Relaxed structures from a DFT study of K on Hf's site in HfSiO4 (I41/amd)

They can include metastable forms and reference structures, such as a clean host or a free molecule. Learned potentials proposed many of the starting structures, and made any amorphous part.

A periodic cell (Hf15KO64Si16, charge -2, net moment 1 μB), relaxed in DD-RSH-CAM with forces of up to 0.18 eV/Å left:
96
Lattice="6.5812 -6.5812 5.9708 6.5812 6.5812 5.9708 -6.5812 -6.5812 5.9708" pbc="T T T"
O -1.215 -1.654 2.679
O 1.211 -1.652 2.681
Si -0.003 -1.652 3.742
Hf 3.289 1.643 3.739
O 3.265 -2.852 4.123
O 3.262 -0.444 4.127
O -0.002 -2.876 4.787
O -0.004 -0.427 4.783
Hf 0.001 -4.932 5.231
Si 3.191 -1.65 5.213
O -4.478 -4.942 5.639
O 4.483 -4.94 5.638
O 4.488 1.666 5.638
O -2.074 -4.933 5.653
O 2.079 -4.929 5.653
O 2.086 1.634 5.655
O 1.936 -1.655 6.211
O 4.278 -1.644 6.345
Si -3.284 -4.934 6.72
Si 3.29 -4.932 6.72
Hf -0.003 -1.649 6.742
K 6.574 -1.642 6.738
Si 3.294 1.641 6.722
Hf 6.58 4.967 6.718
O 6.586 0.675 7.041
O 6.587 -3.94 7.092
O 6.582 -6.266 7.229
O 0.01 -6.148 7.152
O -0.003 -3.744 7.161
O 6.584 2.985 7.187
O -3.293 -6.148 7.783
O 3.297 -6.147 7.781
O -3.259 -3.751 7.816
O 3.269 -3.749 7.815
O 3.285 0.454 7.808
O 3.297 2.856 7.78
Hf -3.32 -8.229 8.199
Hf 3.314 -8.229 8.201
Si 6.584 -5.011 8.235
Si 0.011 -4.95 8.227
Hf 3.349 -1.645 8.193
Si 6.584 1.727 8.213
O -1.221 -8.234 8.556
O 1.218 -8.241 8.558
O -1.215 -1.631 8.638
O 1.213 -1.63 8.638
O 5.255 -1.651 8.877
O 7.908 -1.652 8.875
O -1.19 -4.984 9.311
O 5.378 -4.955 9.314
O 7.79 -4.958 9.315
O 1.213 -4.939 9.302
O 5.379 1.666 9.291
O 7.788 1.666 9.293
Si -0.004 -8.372 9.575
Hf 3.294 -4.935 9.708
Si 6.581 -1.651 9.739
Si -0.001 -1.607 9.695
Hf 3.286 1.638 9.705
Hf 9.881 1.638 9.704
O 3.315 -9.434 10.095
O 3.313 -7.024 10.096
O 3.24 -0.419 10.15
O 9.923 -0.42 10.149
O 3.23 -2.876 10.153
O 9.935 -2.878 10.15
O -0.079 -6.962 10.503
O 0.011 -9.556 10.568
O 6.583 -2.862 10.836
O -0.003 -2.819 10.773
O 0 -0.418 10.786
O 6.583 -0.435 10.829
Hf 0.004 -11.492 11.239
Si 3.386 -8.23 11.181
Hf 6.581 -4.95 11.212
Si 3.275 -1.645 11.185
Si 9.889 -1.647 11.183
Hf 0.004 -4.828 11.259
O 2.095 -4.923 11.61
O 4.498 -4.946 11.625
O 4.637 -8.238 12.185
O 8.68 -1.649 12.249
O 2.292 -8.214 12.308
O 2.082 -1.643 12.28
O 4.484 -1.647 12.25
O 11.08 -1.644 12.28
Hf 6.583 -1.645 12.647
Si 3.29 -4.941 12.693
O 6.581 -6.138 13.099
O 6.582 -3.734 13.134
O 3.284 -3.725 13.75
O 3.3 -6.128 13.78
Hf 3.23 -8.225 14.16
Si 6.583 -4.952 14.193
O 5.36 -4.974 15.238
O 7.806 -4.979 15.236

A periodic cell (Hf15KO64Si16, net moment 1 μB), relaxed in DD-RSH-CAM with forces of up to 0.30 eV/Å left:
96
Lattice="6.5812 -6.5812 5.9708 6.5812 6.5812 5.9708 -6.5812 -6.5812 5.9708" pbc="T T T"
O -1.172 -1.664 2.599
O 1.219 -1.636 2.72
Si -0.035 -1.657 3.739
Hf 3.317 1.63 3.769
O 3.281 -2.826 4.13
O 3.243 -0.43 4.139
O -0.166 -2.857 4.811
O -0.161 -0.443 4.793
Hf -0.013 -4.944 5.232
Si 3.122 -1.633 5.224
O -4.502 -4.921 5.619
O 2.091 -4.859 5.633
O 4.516 -4.888 5.618
O 4.507 1.622 5.644
O -2.098 -4.907 5.658
O 2.097 1.632 5.684
O 1.803 -1.669 6.123
O 4.178 -1.582 6.382
Si -3.316 -4.903 6.722
Si 3.309 -4.882 6.696
Hf -0.09 -1.671 6.695
Si 3.315 1.63 6.738
Hf 6.631 4.914 6.723
K 6.424 -1.791 6.799
O 0.047 -6.14 7.14
O 6.703 -4.082 7.111
O 6.594 0.602 7.051
O 6.585 -6.188 7.21
O -0.076 -3.742 7.16
O 6.606 2.931 7.167
O 3.307 -6.114 7.716
O -3.289 -6.108 7.803
O -3.354 -3.703 7.812
O 3.297 -3.711 7.814
O 3.277 0.458 7.845
O 3.35 2.858 7.777
Hf 3.361 -8.206 8.109
Hf -3.263 -8.201 8.248
Si 0.009 -4.954 8.227
Si 6.58 1.677 8.21
Hf 3.343 -1.615 8.266
Si 6.599 -5.096 8.376
O 1.291 -8.345 8.501
O -1.206 -1.659 8.635
O 1.21 -1.664 8.597
O -1.124 -8.104 8.71
O 7.899 -1.694 8.818
O 5.261 -1.676 8.921
O -1.166 -5.041 9.34
O 1.226 -4.908 9.278
O 5.375 -4.891 9.345
O 5.376 1.639 9.293
O 7.773 1.686 9.306
O 7.802 -5.017 9.396
Si 0.157 -8.407 9.622
Hf 3.285 -4.868 9.687
Si 0.033 -1.674 9.682
Hf 3.299 1.652 9.703
Hf 9.852 1.682 9.7
Si 6.604 -1.657 9.759
O 3.482 -6.952 9.935
O 3.263 -9.388 10.062
O 9.98 -2.861 10.158
O 3.241 -2.842 10.194
O 3.253 -0.403 10.19
O 9.945 -0.416 10.153
O 0.023 -9.642 10.559
O 0.709 -7.173 10.688
O 0.028 -2.864 10.783
O 0.034 -0.48 10.771
O 6.628 -0.436 10.833
O 6.628 -2.86 10.862
Si 3.235 -8.1 10.996
Hf 0 -11.582 11.07
Si 3.312 -1.621 11.239
Si 9.93 -1.636 11.199
Hf 0.041 -4.888 11.266
Hf 6.573 -4.935 11.272
O 1.71 -7.712 11.55
O 2.111 -4.898 11.604
O 4.497 -4.948 11.649
O 8.717 -1.638 12.235
O 4.119 -8.193 12.318
O 2.116 -1.623 12.333
O 4.522 -1.629 12.316
O 11.138 -1.629 12.255
Si 3.288 -4.935 12.709
Hf 6.623 -1.639 12.676
O 6.546 -6.179 13.076
O 6.553 -3.745 13.143
O 3.211 -6.14 13.786
O 3.312 -3.722 13.78
Si 6.568 -4.989 14.157
Hf 3.283 -8.207 14.326
O 5.358 -5.05 15.215
O 7.787 -5.033 15.207

A periodic cell (Hf15KO64Si16, charge -2, net moment 1 μB), relaxed in HSE06 with forces of up to 0.17 eV/Å left:
96
Lattice="6.5812 -6.5812 5.9708 6.5812 6.5812 5.9708 -6.5812 -6.5812 5.9708" pbc="T T T"
O -1.213 -1.7 2.654
O 1.213 -1.698 2.654
Si 0 -1.662 3.731
Hf 3.277 1.644 3.732
O 3.278 -2.864 4.125
O 3.264 -0.443 4.119
O 0.001 -2.895 4.772
O -0.002 -0.422 4.763
Si 3.211 -1.651 5.214
Hf 0 -4.943 5.283
O -4.499 -4.942 5.63
O 4.499 -4.94 5.63
O 2.087 1.629 5.649
O 4.513 1.633 5.616
O -2.082 -4.93 5.671
O 2.082 -4.931 5.671
O 1.941 -1.654 6.207
O 4.3 -1.642 6.354
Si -3.307 -4.933 6.724
Si 3.306 -4.933 6.724
Hf 0 -1.635 6.735
K 6.581 -1.59 6.728
Si 3.314 1.632 6.71
Hf 6.581 4.958 6.694
O 6.583 -3.906 7.083
O 0.001 -3.721 7.116
O 6.58 0.732 7.087
O 6.58 -6.275 7.225
O 0 -6.145 7.156
O 6.582 2.884 7.206
O -3.316 -6.155 7.786
O 3.316 -6.155 7.786
O -3.301 -3.74 7.815
O 3.298 -3.74 7.816
O 3.301 0.444 7.809
O 3.318 2.852 7.775
Hf -3.288 -8.237 8.198
Hf 3.287 -8.237 8.198
Si 6.581 -5.001 8.219
Si 0 -4.917 8.194
Hf 3.343 -1.647 8.194
Si 6.581 1.753 8.346
O -1.22 -8.23 8.569
O 1.22 -8.228 8.569
O -1.22 -1.636 8.632
O 1.22 -1.636 8.633
O 5.256 -1.609 8.867
O 7.906 -1.607 8.867
O -1.226 -4.87 9.243
O 1.226 -4.872 9.243
O 5.372 -4.947 9.308
O 7.79 -4.949 9.309
O 5.355 1.647 9.351
O 7.807 1.645 9.35
Si 0 -8.23 9.658
Hf 3.304 -4.938 9.702
Si 0 -1.626 9.7
Si 6.581 -1.638 9.747
Hf 3.259 1.634 9.711
Hf 9.904 1.634 9.711
O 3.3 -9.445 10.096
O 3.319 -7.025 10.089
O 3.244 -2.884 10.148
O 9.918 -2.884 10.147
O 3.229 -0.413 10.155
O 9.934 -0.413 10.155
O 0.001 -9.544 10.55
O -0.001 -6.894 10.532
O 0 -2.856 10.772
O 6.581 -2.867 10.827
O 0 -0.423 10.791
O 6.581 -0.426 10.851
Hf 0 -4.969 11.074
Hf 0 -11.446 11.21
Si 3.371 -8.232 11.185
Hf 6.581 -4.94 11.204
Si 3.276 -1.651 11.187
Si 9.886 -1.651 11.187
O 4.493 -4.951 11.62
O 2.067 -4.949 11.586
O 4.64 -8.24 12.177
O 2.281 -8.217 12.325
O 2.073 -1.66 12.278
O 11.089 -1.662 12.278
O 4.491 -1.649 12.258
O 8.671 -1.648 12.257
Si 3.267 -4.949 12.681
Hf 6.581 -1.656 12.686
O 6.581 -6.14 13.084
O 6.582 -3.732 13.114
O 3.262 -3.729 13.746
O 3.282 -6.137 13.78
Hf 3.238 -8.227 14.165
Si 6.581 -4.946 14.181
O 5.352 -4.984 15.224
O 7.81 -4.986 15.224

A periodic cell (Hf15KO64Si16, charge -2, net moment 1 μB), relaxed in DD-RSH-CAM with forces of up to 0.17 eV/Å left:
96
Lattice="6.5812 -6.5812 5.9708 6.5812 6.5812 5.9708 -6.5812 -6.5812 5.9708" pbc="T T T"
O -1.215 -1.646 2.698
O 1.24 -1.647 2.696
Si 0.013 -1.647 3.734
Hf 3.304 1.679 3.722
O 3.288 -2.865 4.079
O 3.288 -0.429 4.079
O 0.039 -2.853 4.806
O 0.039 -0.44 4.806
Si 3.155 -1.646 5.073
Hf 0.009 -4.936 5.239
O -4.479 -4.929 5.619
O -2.081 -4.915 5.648
O 4.483 -4.923 5.63
O 4.483 1.63 5.63
O 2.091 -4.91 5.66
O 2.091 1.616 5.66
O 2.056 -1.646 6.224
O 4.173 -1.647 6.335
Si -3.294 -4.923 6.709
Si 3.3 -4.912 6.725
Hf -0.016 -1.646 6.739
K 6.538 -1.646 6.712
Si 3.301 1.619 6.725
Hf 6.568 4.935 6.701
O 0.005 -6.129 7.149
O 6.577 -3.95 7.086
O 0.014 -3.727 7.128
O 6.578 0.658 7.086
O 6.59 -6.287 7.227
O 6.589 2.994 7.227
O -3.298 -6.139 7.761
O 3.304 -6.13 7.784
O -3.289 -3.739 7.801
O 3.304 -3.719 7.818
O 3.304 0.426 7.818
O 3.304 2.837 7.784
Hf -3.283 -8.228 8.148
Hf 3.297 -8.228 8.198
Si 6.586 -5.03 8.224
Si 0.005 -4.922 8.216
Si 6.586 1.738 8.224
Hf 3.313 -1.647 8.354
O -1.212 -8.227 8.548
O 1.218 -8.229 8.573
O -1.215 -1.646 8.617
O 1.203 -1.647 8.642
O 5.246 -1.647 8.887
O 7.89 -1.646 8.868
O -1.225 -4.878 9.248
O 5.385 -4.97 9.314
O 7.792 -4.959 9.309
O 1.231 -4.893 9.255
O 5.385 1.677 9.314
O 7.792 1.667 9.309
Si -0.006 -8.228 9.648
Hf 3.289 -4.953 9.703
Si -0.022 -1.647 9.707
Hf 9.885 1.609 9.693
Hf 3.29 1.661 9.703
Si 6.581 -1.647 9.753
O 3.316 -9.429 10.095
O 3.315 -7.027 10.095
O 3.225 -2.862 10.169
O 9.916 -2.87 10.154
O 3.225 -0.431 10.169
O 9.916 -0.423 10.153
O -0.04 -9.544 10.529
O -0.038 -6.911 10.528
O -0.009 -2.858 10.773
O 6.58 -2.86 10.84
O -0.009 -0.435 10.773
O 6.579 -0.433 10.84
Hf -0.001 -11.46 11.208
Si 3.372 -8.228 11.183
Hf -0.001 -4.995 11.207
Hf 6.591 -4.938 11.209
Si 3.269 -1.646 11.218
Si 9.882 -1.646 11.193
O 4.5 -4.96 11.618
O 2.102 -4.945 11.59
O 4.631 -8.227 12.186
O 2.286 -8.228 12.314
O 2.081 -1.646 12.292
O 4.489 -1.647 12.251
O 8.676 -1.646 12.258
O 11.069 -1.646 12.287
Si 3.287 -4.951 12.68
Hf 6.594 -1.646 12.691
O 6.596 -6.148 13.099
O 6.585 -3.745 13.119
O 3.284 -3.736 13.732
O 3.292 -6.136 13.772
Hf 3.213 -8.228 14.163
Si 6.586 -4.952 14.187
O 5.356 -4.996 15.219
O 7.812 -4.98 15.226

A periodic cell (Hf15KO64Si16, charge -1, net moment 2 μB), relaxed in DD-RSH-CAM with forces of up to 0.18 eV/Å left:
96
Lattice="6.5812 -6.5812 5.9708 6.5812 6.5812 5.9708 -6.5812 -6.5812 5.9708" pbc="T T T"
O -1.22 -1.698 2.671
O 1.206 -1.696 2.663
Si -0.003 -1.661 3.731
Hf 3.266 1.623 3.742
O 3.272 -2.858 4.125
O 3.258 -0.452 4.118
O -0.03 -2.878 4.783
O -0.029 -0.434 4.772
Si 3.197 -1.652 5.209
Hf -0.005 -4.943 5.287
O -4.493 -4.936 5.626
O 4.487 -4.936 5.63
O 2.096 1.628 5.649
O 4.503 1.628 5.618
O -2.092 -4.929 5.677
O 2.089 -4.93 5.669
O 1.934 -1.654 6.195
O 4.271 -1.643 6.351
Si -3.312 -4.926 6.722
Si 3.303 -4.93 6.725
Hf 0.021 -1.632 6.735
K 6.517 -1.605 6.737
Si 3.311 1.631 6.712
Hf 6.594 4.952 6.709
O 6.601 -3.929 7.086
O -0.01 -3.722 7.119
O 6.588 0.744 7.103
O 6.574 -6.28 7.231
O -0.003 -6.133 7.154
O 6.579 2.872 7.198
O -3.314 -6.124 7.799
O 3.311 -6.147 7.783
O -3.342 -3.697 7.773
O 3.296 -3.743 7.814
O 3.302 0.448 7.808
O 3.313 2.846 7.775
Hf -3.286 -8.24 8.202
Hf 3.288 -8.236 8.165
Si 6.582 -5.013 8.223
Si -0.007 -4.914 8.192
Hf 3.352 -1.648 8.203
Si 6.577 1.779 8.358
O -1.211 -8.229 8.571
O 1.225 -8.223 8.568
O 1.217 -1.634 8.628
O -1.199 -1.636 8.656
O 5.27 -1.607 8.882
O 7.908 -1.613 8.856
O -1.232 -4.861 9.235
O 1.212 -4.868 9.238
O 7.783 -4.958 9.314
O 5.379 -4.945 9.309
O 5.358 1.65 9.354
O 7.797 1.655 9.355
Si 0.007 -8.226 9.653
Hf 3.306 -4.908 9.692
Si 0.024 -1.624 9.713
Hf 3.252 1.603 9.706
Hf 9.896 1.653 9.723
Si 6.593 -1.639 9.755
O 3.316 -9.454 10.114
O 3.349 -7.015 10.096
O 9.933 -2.869 10.148
O 3.246 -2.873 10.156
O 3.231 -0.425 10.164
O 9.947 -0.431 10.151
O 0.022 -9.532 10.547
O 0.009 -6.896 10.528
O 6.595 -2.86 10.833
O 0.013 -2.847 10.775
O 0.014 -0.43 10.799
O 6.596 -0.433 10.854
Si 3.496 -8.23 11.106
Hf -0.007 -4.958 11.052
Hf -0.004 -11.445 11.21
Hf 6.576 -4.938 11.206
Si 3.28 -1.652 11.198
Si 9.897 -1.651 11.202
O 2.069 -4.96 11.579
O 4.48 -4.952 11.622
O 2.241 -8.184 12.22
O 4.594 -8.229 12.24
O 2.09 -1.662 12.293
O 4.486 -1.651 12.267
O 11.09 -1.66 12.282
O 8.688 -1.648 12.257
Si 3.258 -4.96 12.674
Hf 6.579 -1.656 12.69
O 6.571 -6.138 13.089
O 6.58 -3.741 13.115
O 3.225 -6.195 13.721
O 3.261 -3.769 13.76
Si 6.574 -4.947 14.181
Hf 3.286 -8.235 14.284
O 5.343 -4.992 15.215
O 7.795 -4.986 15.223
